Calculations on orthorhombic barium scandium copper selenide BaScCuSe₃ (Cmcm) with vdW-DF2 yield a mean electron effective mass of 0.73 m_e.
With G0W0+BSE, we obtain for tetragonal Li₂ClI (I4̄2d) ((001) plane strained biaxially by +3%) a binding energy of the lowest direct exciton of 0.699 eV, an energy of the lowest bright exciton of 6.216 eV and a refractive index at 589 nm with excitons of 1.770.
With DFT-HSE06, we obtain for orthorhombic YSF (Pnma) ((001) plane strained biaxially by -1%) a computed smallest direct gap of 4.547 eV.
With CHGNet 0.3.0 (machine-learned potential), we obtain for orthorhombic Cu₂GeS₃ (Imm2) (-1.2% uniaxial deformation along [001]) (remark: without LO-TO splitting) a highest zone-center phonon frequency of 275 cm-1.
Calculations on monoclinic Mg₂Ge₄Te₃Se₃ (Cm) with DFT-PBEsol yield a formation energy of -0.4 eV/atom.
Experimentally, SO2 (Aea2) has a volume of 18.45 Å³/atom (143 K, diffraction). Calculations on orthorhombic SO₂ (Pmc2₁) with HSE06+D3 yield a volume of 14 Å³/atom.
Calculations on triclinic scandium gallium nitride ScGaN₂ (P1) with PET-OMAD-S (machine-learned potential) yield a formation energy of -1.1 eV/atom.
Calculations on MoSi2-type AlAu₂ ((110) plane strained biaxially by +2%) with DFT-r2SCAN (remark: without LO-TO splitting) yield a highest zone-center phonon frequency of 227 cm-1.
Calculations on tetragonal intermetallic Hf₂CuNi₃Al₂ (P4̄m2) with DFT-PBEsol yield a bulk modulus of 167 GPa.
With DFT-PBEsol, we obtain for CdSbS2Br (C2/m) a highest zone-centre vibration of the computed cell of 308.9 cm⁻¹.
With DFT (LDA), we obtain for tetragonal barium lead chloride BaPbCl₄ (P4/mmm) a bulk modulus of 44 GPa.
With DFT-r2SCAN, we obtain for orthorhombic In₄S₄TeSe (Imm2) a lowest optical phonon at the zone centre (negative if imaginary) of 35.62 cm⁻¹, a mean electronic relative permittivity of 4.966 and a long-wavelength refractive index (mean over directions) of 2.228.
In experiments on AgInS2 (I-42d), the band gap is 1.9 eV (chalcopyrite, 298 K, low-temperature form). Calculations on chalcopyrite AgInS2 (I-42d) with evGW0@r2SCAN yield a computed smallest direct gap of 1.476 eV.
With DFT-r2SCAN, we obtain for tetragonal Au₂AgAsS₄ (I4̄2m) a formation energy of 0.0 eV/atom.
Calculations on cubic intermetallic CoIn (Pm3̄m) with DFT-PBEsol (remark: without LO-TO splitting) yield a highest zone-center phonon frequency of 209 cm-1.
With PET-MAD-S 1.6 (machine-learned potential), we obtain for tetragonal intermetallic Ba₂RuRhPb₂ (P4̄m2) an elastic constant C44 of 15.03 GPa, a Poisson's ratio (Hill average) of 0.271, a longitudinal speed of sound in a polycrystal of 2.733 km/s, a transverse speed of sound in a polycrystal of 1.533 km/s and an elastic Debye temperature of 163.9 K.
Calculations on trigonal MoWS₃Te (P3m1) with rVV10 (remark: doubtful: the gap is so narrow that the bands may be crossed or inverted) yield a computed smallest direct gap of 0.614 eV.
Calculations on rhombohedral sodium barium antimonide Na₄BaSb₂ (R3̄m) with DFT-PBEsol (remark: doubtful) yield a static dielectric constant of 22.
Calculations on orthorhombic intermetallic Ni₂CuAl₃ (Cmmm) (under 20 GPa pressure) with HISS yield a computed band gap of 0.0 eV.
With DFT-PBEsol, we obtain for Cu2ZnSiO4 (C2/m) a shear modulus (Hill average) of 61.79 GPa, a Young's modulus (Hill average) of 164.4 GPa, a Poisson's ratio (Hill average) of 0.331, a longitudinal speed of sound in a polycrystal of 6.533 km/s and a transverse speed of sound in a polycrystal of 3.287 km/s.
Calculations on HfRu2B2 (I4/mmm) with optB88-vdW yield a density of states within about 0.2 eV of the Fermi level of 0.601 states/eV per atom.
Calculations on monoclinic SnTiS₃Se (Pm) (under 4 GPa pressure) with r2SCAN+D3(BJ) yield a volume of 20 Å³/atom.
Calculations on HfNbC2 (R-3m) (+3% biaxial strain in the (11-20) plane) with PET-OMat-S (machine-learned potential) yield an energy relative to the unstrained cell of 33.66 meV/atom and a mean in-plane stress, positive in tension of 14.52 GPa.
Calculations on tetragonal calcium cadmium zinc telluride Ca₂CdZn₂Te₅ (I4̄m2) with r2SCAN+D4 yield a mean electronic relative permittivity of 5.994 and a long-wavelength refractive index (mean over directions) of 2.448.
Measurements on Na2SeO4 (Fddd) find a refractive index of 1.534 (powder, at 589 nm, greatest principal value, grain immersion). Calculations on tetragonal Na₂SeO₄ (I4̄2m) with AM05 yield a mean electronic relative permittivity of 2.120, a long-wavelength refractive index (mean over directions) of 1.456 and a birefringence (extraordinary less ordinary index) of 0.004.
Measurements on Pt3Ti (Pm-3m) find a volume of 14.80 Å³/atom (diffraction). Calculations on Cu3Au-type Pt₃Ti with MACE-MPA-0 (machine-learned potential) yield a volume of 15 Å³/atom.
Calculations on YNiAl2 (P4/mmm) with DFT-r2SCAN yield a density of states within about 0.4 eV of the Fermi level of 0.630 states/eV per atom.
With HSE06+D3(BJ), we obtain for monoclinic magnesium bismuth fluoride MgBi₂F₈ (C2/m) a bulk modulus of 71 GPa.
Calculations on rhombohedral Si₅GeSn₄ (R3m) with DFT-PBEsol yield a computed band gap of 0.0 eV.
With MS-B86bl, we obtain for rhombohedral B₄Al₃Sb₄As₃ (R3m) (remark: doubtful: it includes the strain energy of another functional's geometry) a formation energy of 0.1 eV/atom.
With DFT-HSE06, we obtain for tetragonal lithium silver aluminum telluride LiAgAl₂Te₄ (I4̄2m) a density of 4.680 g/cm³, a mean distance to the nearest neighbour of 2.671 Å, a lattice constant a of 6.050 Å, a lattice constant c of 13.17 Å and a mean distance from Te to its 4 nearest neighbours of 2.700 Å.
Calculations on Ca2MoO5 (C2) with DFT-PBEsol (remark: doubtful) yield a hole mass (harmonic mean over directions) of 2.366 m_e.